DFT results

| formula | space group | system | method | remark | calculated energy band gap [eV] | lab value |
|---|---|---|---|---|---|---|
| BeAl2C2 | P63/mmc | - | HSE06 with spin-orbit coupling | - | 0.65 | - |
| MgBe2F6 | C2, No. 5 | - | HSEsol | - | 9.66 | - |
| lonsdaleite Si | - | - | DFT-HSE06 | - | 0.97 | band gap = 1.2 eV (4-layer polytype, optical transmission) |
| CsW2O6 | R3m, No. 160 | nonmagnetic calculation | DFT-r2SCAN | - | 0.00 | - |
| W2MoSe3S3 | Cmc21, No. 36 | - | r2SCAN+rVV10 | - | 1.03 | - |
| Sc23SnSe24S24 | P1, No. 1 | - | DFT-HSE06 | - | 0.87 | - |
| Th2SnO5 | P4/nmm, No. 129 | - | DFT-HSE06 | - | 2.77 | - |
| CsSmMgSe3 | Cmcm, No. 63 | - | DFT-r2SCAN | 4f levels left out | 2.78 | - |